Simulation summary

Q: What does r2SCAN meta-GGA give for ordered Mg0.75Cd0.25O [Pm-3m]?
A: The bulk modulus is 163 GPa.

Task: estimate the PET-OMat-S+D3(BJ) (machine-learned potential) result for Mo2Se3Te3W [Cm].
Answer: bulk modulus 51 GPa

Q: What does MACE-MPA-0+D3(BJ) (machine-learned potential) give for LaSiGeTaO8 [I-4m2]?
A: The bulk modulus is 198 GPa.

Task: estimate the MACE-MPA-0 (machine-learned potential) result for ordered Mg0.2Zn0.8O [I-4].
Answer: bulk modulus 127 GPa

Q: What does GGA-PBE give for C2HfSi [P3m1]?
A: The bulk modulus is 171 GPa.

Task: estimate the MACE-MPA-0 (machine-learned potential) result for Ni12Pd2Pt [C2/m].
Answer: bulk modulus 206 GPa

Q: What does PET-MAD-S 1.6+D3(BJ) (machine-learned potential) give for AlAs6GaIn4 [Cm]?
A: The bulk modulus is 61 GPa.

Q: What does GGA-PBE give for GaAlAsSb [P3m1]?
A: The bulk modulus is 54 GPa.

Task: estimate the GGA-PBEsol result for ordered MgSn0.5Si0.5N2 [P2_1].
Answer: bulk modulus 147 GPa

Task: estimate the DFT-LDA result for ordered In0.5Ga0.5AlO3 [Cm].
Answer: bulk modulus 149 GPa

Task: estimate the MACE-MPA-0 (machine-learned potential) result for La4PbSn2 [I-42d].
Answer: bulk modulus 36 GPa

Q: What does SevenNet-l3i5 (machine-learned potential) give for FeMn2Sn [Ama2]?
A: The bulk modulus is 131 GPa.

Task: estimate the PET-OMat-S (machine-learned potential) result for rock-salt zirconium nitride.
Answer: bulk modulus 239 GPa
In the lab, it shows a bulk modulus of 248 GPa.

Q: What does PET-OMAD-S (machine-learned potential) give for ordered Al0.5Ga0.5H3 [Imma]?
A: The bulk modulus is 29 GPa.

Task: estimate the PET-MAD-S 1.6 (machine-learned potential) result for Al2PAs [C2].
Answer: bulk modulus 73 GPa

Q: What does rev-vdW-DF2 give for Al5BN6 [P-62m]?
A: The bulk modulus is 103 GPa.

Q: What does rigid-ion Morse (force field) give for ordered Sn0.25Si0.5Ge0.25O2 [Pmmm]?
A: The bulk modulus is 274 GPa.

Task: estimate the SevenNet-l3i5 (machine-learned potential) result for BrPTi2 [P-6m2].
Answer: bulk modulus 74 GPa

Task: estimate the DFT-LDA result for AgCoSb2 [P-3m1].
Answer: bulk modulus 111 GPa

Task: estimate the PET-OMat-S (machine-learned potential) result for ScInGa2Al2N6 [Cm].
Answer: bulk modulus 156 GPa

Q: What does PET-MAD-S 1.6 (machine-learned potential) give for In2Ga3P5 [Cm]?
A: The bulk modulus is 72 GPa.

Q: What does GGA-PBE give for CdHgS3Zn [P3m1]?
A: The bulk modulus is 56 GPa.

Task: estimate the GFN1-xTB (tight binding) result for Al5As2InP4 [Cm].
Answer: bulk modulus 65 GPa

Task: estimate the rigid-ion Morse (force field) result for zinc metastannate [C2/m].
Answer: bulk modulus 150 GPa